Simulation summary

| formula | symmetry | case | functional | result | measured |
|---|---|---|---|---|---|
| rock-salt tungsten monocarbide | - | (110) biaxial strain, ε∥ = -1.5%, ε⊥ = 0 | LDA | density of states within about 0.2 eV of the Fermi level 0.504 states/eV per atom | - |
| A-type Pr2O3 | P-3m1 | +2% biaxial strain in the (10-10) plane | GGA-PBE | density of states within about 0.2 eV of the Fermi level 1.932 states/eV per atom; spin polarisation near the Fermi level 100 %; largest spin moment on one atom 1.877 μB; energy relative to the unstrained cell 3.899 meV/atom; mean in-plane stress, positive in tension 1.976 GPa | - |
| hexagonal BaAs2 | P6/mmm | - | GGA-PBE | density of states within about 0.2 eV of the Fermi level 0.526 states/eV per atom | - |
| tetragonal CoRuTaTi | P4mm | - | SCAN | density of states within about 0.2 eV of the Fermi level 0.483 states/eV per atom; mean Fermi velocity 3.523 10⁵ m/s; spin polarisation near the Fermi level 43.50 %; largest spin moment on one atom 1.595 μB | - |
| rhombohedral Pb5C3Ge2 | R3m | pressure: 3 GPa | r²SCAN | density of states within about 0.2 eV of the Fermi level 0.279 states/eV per atom | - |
| monoclinic NiTiGeSi | Pm | - | GGA-PBE | density of states within about 0.2 eV of the Fermi level 0.628 states/eV per atom | - |
| cubic AlInO3 | Pm-3m | pressure: 4 GPa | r²SCAN | density of states within about 0.2 eV of the Fermi level 0.152 states/eV per atom | - |
| RbHgBr3 | Pm-3m | - | GGA-PBE | density of states within about 0.2 eV of the Fermi level 0.128 states/eV per atom; shear modulus (Hill average) 8.04 GPa; Young's modulus (Hill average) 21.66 GPa; elastic constant C11 38.90 GPa; elastic constant C12 15.87 GPa; elastic constant C44 6.30 GPa | - |
| hexagonal Co3ZrB2 | P6/mmm | -1% [11-20] uniaxial strain | GGA-PBEsol | density of states within about 0.2 eV of the Fermi level 0.544 states/eV per atom; energy relative to the unstrained cell 0.941 meV/atom; uniaxial stress, positive in tension -3.305 GPa | - |
| TiAl | P-6m2 | at 8 GPa | AM05 | density of states within about 0.2 eV of the Fermi level 1.167 states/eV per atom; mean Fermi velocity 3.110 10⁵ m/s | - |
| cubic Cu2Mg | Fd-3m | - | RPBE | density of states within about 0.2 eV of the Fermi level 0.408 states/eV per atom | - |
| trigonal W2Te | P-3m1 | - | GGA-PBE | density of states within about 0.2 eV of the Fermi level 0.853 states/eV per atom | - |
| cubic Co (cobalt metal) | Fm-3m | - | r²SCAN | density of states within about 0.2 eV of the Fermi level 0.647 states/eV per atom; mean Fermi velocity 5.390 10⁵ m/s; spin polarisation near the Fermi level -60.78 %; largest spin moment on one atom 1.880 μB | Co (cubic close-packed (fcc), nanocrystalline, Fm-3m): ordered moment 1.8 μB (film, 21.6 nm, for Co, 300 K, SQUID magnetometry) |
| tetragonal CoMo3 | P4/mmm | in the Fe3Co lattice | LDA (VWN) | density of states within about 0.2 eV of the Fermi level 1.196 states/eV per atom; mean Fermi velocity 3.750 10⁵ m/s; spin polarisation near the Fermi level -8.93 %; largest spin moment on one atom 0.598 μB | - |
| cubic NiSi2 (nickel disilicide) | Fm-3m | - | GGA-PBEsol | density of states within about 0.2 eV of the Fermi level 0.298 states/eV per atom; mean Fermi velocity 6.609 10⁵ m/s; shear modulus (Hill average) 51.73 GPa; Young's modulus (Hill average) 140.0 GPa; elastic constant C11 198.9 GPa; elastic constant C12 138.8 GPa | - |
| tetragonal TaNb3CN2 | I4mm | pressure: 6 GPa | GGA-PBE | density of states within about 0.2 eV of the Fermi level 0.453 states/eV per atom | - |